First-principles data

Q: What does QSGW give for Pb2HfTiO6 [Fm-3m]?
A: The calculated lowest direct bandgap is 4.138 eV.

Measurements on unstrained Zn3P2 (P42/nmc) find a band gap of 1.5 eV (300 K, direct).
Task: estimate the mBJ result for tetragonal zinc phosphide (ε_[001] = -2.4%, uniaxial).
Answer: calculated lowest direct bandgap 1.185 eV

Q: What does DFT-HSE06 give for LiSr2AuO4 [P4/mmm] (+1% biaxial strain in the (001) plane)?
A: The calculated lowest direct bandgap is 2.996 eV, the harmonic average of the effective mass of holes over crystal directions is 1.355 m_e, the elastic strain energy is 2.177 meV/atom and the half-trace of the in-plane stress tensor (compression negative) is 2.728 GPa.

Q: What does r²SCANh give for orthorhombic ordered Mo0.75W0.25Te2 [No. 44] (biaxially strained by -0.75% in the (010) plane)?
A: The calculated lowest direct bandgap is 1.502 eV.

Task: estimate the TASK result for orthorhombic Cs2Cu2HfTe4 [No. 21].
Answer: calculated lowest direct bandgap 1.813 eV

Q: What does DFT-r2SCAN give for trigonal Pb2CdZnSe4 [No. 156]?
A: The calculated lowest direct bandgap is 1.571 eV.

Q: What does DFT-HSE06 give for rhombohedral AgIn2Cl7 [No. 166]?
A: The calculated lowest direct bandgap is 1.829 eV.

Task: estimate the DFT-r2SCAN result for tetragonal Mg2CdZn2Se5 [No. 119].
Answer: calculated lowest direct bandgap 2.123 eV

Task: estimate the HSE06+D3 result for monoclinic Al2Se5 [No. 12] (at a pressure of 4.5 GPa).
Answer: calculated lowest direct bandgap 2.342 eV

Q: What does HSE06@PBE give for Ge3SnHf2O9 [P4/mmm] (at 1.5 GPa)?
A: The calculated lowest direct bandgap is 3.144 eV.

Q: What does PBE0 give for CaMgGe [P-62m] (+2.4% uniaxial strain along [0001]) (remark: doubtful: the run may have ended in a false, metastable or unconverged electronic or spin state)?
A: The calculated lowest direct bandgap is 0.513 eV.

As measured, BaSnO3 (cubic perovskite, Pm-3m) at ambient pressure has a smallest direct gap of 3.57 eV (single crystal, 300 K, STEM-EELS).
Q: What does HSEsol give for cubic barium stannate (BaSnO3) [No. 221] (at a pressure of 12 GPa)?
A: The calculated lowest direct bandgap is 3.684 eV.

Experiment gives SrTaNO2 (perovskite, I4/mcm) an optical gap of 2.1 eV (powder, from absorption onset wavelength, diffuse reflectance).
Task: estimate the vdW-DF2 result for orthorhombic SrTaNO2 [No. 46].
Answer: calculated lowest direct bandgap 0.957 eV

In the lab, unstrained GeO2 (rutile, P42/mnm) shows a band gap of 4.6 eV (single crystal, spectroscopic ellipsometry).
Task: estimate the DFT-HSE06 result for monoclinic germanium dioxide (GeO2) [No. 14] (with the lattice vectors of TiO2).
Answer: calculated lowest direct bandgap 3.055 eV

Q: What does HISS give for triclinic C12H24N2S2 [No. 2] (at a pressure of 1.5 GPa)?
A: The calculated lowest direct bandgap is 3.370 eV and the harmonic average of the effective mass of holes over crystal directions is 3.983 m_e.

In experiments on unstrained SnO (P4/nmm), the smallest direct gap is 2.5 eV.
Q: What does DFT-HSE06 give for tetragonal tin monoxide (SnO) [No. 87] (biaxially strained by -2.4% in the (100) plane)?
A: The calculated lowest direct bandgap is 1.569 eV.

Task: estimate the DFT-r2SCAN result for orthorhombic ordered Sn0.75Ge0.25O2 [No. 71] ((001) in-plane biaxial strain of -2.4%, no out-of-plane cell relaxation).
Answer: calculated lowest direct bandgap 2.342 eV

Q: What does B3PW91 give for orthorhombic Mg3P2O8 [No. 64]?
A: The calculated lowest direct bandgap is 7.772 eV.

Q: What does DFT-HSE06 give for Mg3Cd2ZnS6 [P-4m2]?
A: The calculated lowest direct bandgap is 3.316 eV and the harmonic average of the effective mass of holes over crystal directions is 0.589 m_e.

Q: What does DFT-HSE06 give for Sc4As2Se3 [C2/m]?
A: The calculated lowest direct bandgap is 0.969 eV.

Q: What does DFT-HSE06 give for tetragonal CsK2AsO4 [No. 121]?
A: The calculated lowest direct bandgap is 5.218 eV and the harmonic average of the effective mass of holes over crystal directions is 3.732 m_e.

Task: estimate the HSE06+D3 result for monoclinic C2H8CdI2N4Se2 [No. 14] (with the lattice vectors of C2H8CdI2N4S2).
Answer: calculated lowest direct bandgap 4.111 eV

Task: estimate the evGW0@PBEsol result for monoclinic silicon tetrafluoride (SiF4) [No. 15].
Answer: calculated lowest direct bandgap 13.61 eV

Q: What does TASK give for Ag3VSSe3 [R3m]?
A: The calculated lowest direct bandgap is 0.997 eV.